Measurements on CaS (Fm-3m) find a volume of 23.03 Å³/atom (diffraction). With DFT-PBE, we obtain for rock-salt calcium monosulfide in Fm-3m a volume of 23.4 Å³/atom. As measured, LiNbO2 (P63/mmc) at ambient pressure has a volume of 9.66 Å³/atom (diffraction). With vdW-DF-cx, we obtain for lithium niobite (LiNbO2) (16 GPa) a volume of 8.8 Å³/atom. With DFT (LDA), we obtain for D022 titanium trialuminide ([001] axis strained uniaxially by +0.8%) a volume of 15.1 Å³/atom. When unstrained ZnSe (F-43m) is measured, the volume is 22.55 Å³/atom (diffraction). Calculations on zinc monoselenide (+2.25% equibiaxial strain in (001)) with Stillinger-Weber (force field) yield a volume of 23.3 Å³/atom. Experimentally, unstrained LiF (Fm-3m) has a volume of 8.17 Å³/atom (diffraction). With DFT-PBEsol, we obtain for lithium fluoride (+1% equibiaxial strain in (111)) a volume of 8.1 Å³/atom. Experimentally, unstrained IrO2 (P42/mnm) has a volume of 10.68 Å³/atom (diffraction). With DFT-PBEsol, we obtain for rutile iridium(IV) oxide (-1.2% equibiaxial strain in (001)) a volume of 10.3 Å³/atom. Calculations on ordered Ta0.5Nb0.5N in P-6m2 with DFT-PBE yield a volume of 10.9 Å³/atom. With DFT-PBEsol, we obtain for NbVC2 in P-6m2 a volume of 11.7 Å³/atom.